Simulation summary

hexagonal In₂GaAlS₆ (space group P6̄m2, hexagonal) by SevenNet-0 (machine-learned potential) → formation energy -0.6 eV per atom
PbTe (space group P63/mmc) by MACE-MPA-0 (machine-learned potential) → formation energy -0.3 eV per atom; vs experimental value: PbTe (Fm-3m): formation enthalpy = -70.3 kJ/mol
cubic Laves phase LaIr₂ by WC (remark: doubtful: it includes the strain energy of another functional's geometry) → formation energy -0.7 eV per atom
trigonal In₃BN₄ (space group P3m1, trigonal) by MACE-MPA-0 (machine-learned potential) → formation energy 0.2 eV per atom
tetragonal ZnSnGe₂O₄ (space group I4mm, tetragonal) by LDA (remark: doubtful: it includes the strain energy of another functional's geometry) → formation energy -1.4 eV per atom
monoclinic NaMg₄LaBi₄ (space group P2/m, monoclinic) by PET-OMat-S+D3(BJ) (machine-learned potential) → formation energy -0.4 eV per atom
trigonal Sn₃Ge₃Si₂ (space group P3m1, trigonal) by PBEsol → formation energy 0.1 eV per atom
YCN (space group C2/m) by PBEsol → formation energy -0.6 eV per atom
cubic Li₂MgIn (space group Fm3̄m, cubic) by PBEsol → formation energy -0.2 eV per atom
hexagonal In₂GaAlO₆ (space group P6̄m2, hexagonal) by r2SCAN → formation energy -2.3 eV per atom
orthorhombic YSn₂ (space group Cmce, orthorhombic) by SevenNet-0 (machine-learned potential) → formation energy -0.5 eV per atom; vs experimental value: YSn2 (Cmcm): formation enthalpy = -194.5 kJ/mol (direct isoperibol calorimetry)
tetragonal KBiF₆ (potassium hexafluorobismuthate(V)) (space group P4₂/mcm, tetragonal) by PBE (remark: doubtful: it includes the strain energy of another functional's geometry) → formation energy -2.2 eV per atom
tetragonal Sr₂RuNbO₆ (space group I4/m, tetragonal) by PBEsol → formation energy -2.6 eV per atom
monoclinic HfPtS₄ (space group P2/m, monoclinic) by PBE+D3(BJ) → formation energy -1.0 eV per atom
monoclinic TlPbI₂Br (space group P2₁/m, monoclinic) by MACE-MPA-0 (machine-learned potential) → formation energy -0.8 eV per atom
rhombohedral GeSc₂Te₄ (space group R3m, rhombohedral) by rev-vdW-DF2 (remark: doubtful: it includes the strain energy of another functional's geometry) → formation energy -0.9 eV per atom
rhombohedral InGaSbP (space group R3m, rhombohedral) by r2SCAN (remark: doubtful) → formation energy -0.2 eV per atom
orthorhombic In₃P₂Sb (space group C222, orthorhombic) by PBEsol → formation energy -0.1 eV per atom
Y2TlAs3 (space group P-6m2) by PBEsol → formation energy -0.8 eV per atom
trigonal SnReSSe₃ (space group P3m1, trigonal) by PBE+D3(BJ) → formation energy -0.1 eV per atom
Pb2TiTaO6 (space group P4/mmm) by rSCAN (remark: doubtful: it includes the strain energy of another functional's geometry) → formation energy -2.5 eV per atom
monoclinic NiVP₂O₈ (space group P2₁/m, monoclinic) by PBE+U → formation energy -2.4 eV per atom
tetragonal HfSn₃S₈ (space group P4̄m2, tetragonal) by PET-MAD-S 1.6 (machine-learned potential) (remark: doubtful: it includes the strain energy of another functional's geometry) → formation energy -0.6 eV per atom
RhNi3Al4 (space group P4/mmm) by MS2 (remark: doubtful: it includes the strain energy of another functional's geometry) → formation energy -0.7 eV per atom
Tl4ClBr3 (space group Cmmm) by PBE → formation energy -0.9 eV per atom
hexagonal TaSnS₂ (space group P6₃/mmc, hexagonal) by PBE → formation energy -0.9 eV per atom
normal spinel magnesium aluminium oxide by PBE (remark: doubtful: it includes the strain energy of another functional's geometry) → formation energy -2.9 eV per atom; vs experimental value: formation enthalpy = -2299.1 kJ/mol (298.15 K, oxide melt solution calorimetry)
Mg2Zn3Se5 (space group R3m) by LDA → formation energy -0.9 eV per atom
pyrochlore Ru₂Hg₂O₇ by r2SCAN+rVV10 (remark: doubtful: it includes the strain energy of another functional's geometry) → formation energy -0.9 eV per atom
monoclinic InGa₅N₆ (space group Cm, monoclinic) by PET-MAD-S 1.6 (machine-learned potential) → formation energy -0.6 eV per atom
monoclinic Ga₅AlSb₆ (space group Cm, monoclinic) by SevenNet-0 (machine-learned potential) → formation energy -0.1 eV per atom
Sr2BiTaO6 (space group Pmm2) by r2SCAN+rVV10 (remark: doubtful: it includes the strain energy of another functional's geometry) → formation energy -2.7 eV per atom